Simulation summary

Q: What does PET-OMat-S (machine-learned potential) give for beta-TaNO?
A: The V/N is 10.9 A^3/atom.
In experiments on it, the volume is 10.76 Å³/atom (diffraction).

Q: What does r2SCAN meta-GGA give for TaOBr₃ (tantalum oxytribromide) (C2/m, monoclinic) (remark: doubtful)?
A: The hole effective mass m_h* harmonically averaged over directions is 1.020 m₀.

Q: What does GGA-PBEsol give for GeSi₅N₈ (Pm, monoclinic) (ε_biax = -1.6% in the (001) plane)?
A: The unit-cell edge length a is 7.555 angstrom, the lattice parameter b is 2.892 angstrom, the cell parameter along the c axis is 7.742 angstrom, the mass density is 3.653 g/cm3, the mean NN distance is 1.732 angstrom and the minimum distance from Si to its nearest neighbors is 1.718 angstrom.

Q: What does PBE+D3(BJ) give for ZrSnTe (P4/nmm, tetragonal)?
A: The compression modulus is 92 GPa.

Q: What does MACE-MPA-0 (machine-learned potential) give for Nb₄ZnPbC₂ (P6̄m2, hexagonal)?
A: The V/N is 15.8 A^3/atom.

Task: estimate the GGA-PBE result for FeCoNi₂B₄ (Pmm2, orthorhombic) (Pmm2-ordered, unlike-pair fraction 60%).
Answer: V/N 8.0 A^3/atom

Task: estimate the PBE+D3(BJ) result for PbSi₄C₄Sn (Imm2, orthorhombic).
Answer: near-Fermi-level density of states (DOS, window half-width ≈ 0.2 eV) 0.170 states/eV per atom

Task: estimate the HSE06@PBE result for LiI (lithium iodide) (Fm3̄m, cubic) (pressurized to 1 GPa).
Answer: computed energy band gap 5.28 eV
When LiI (Fm-3m) at ambient pressure is measured, the band gap is 6.0 eV.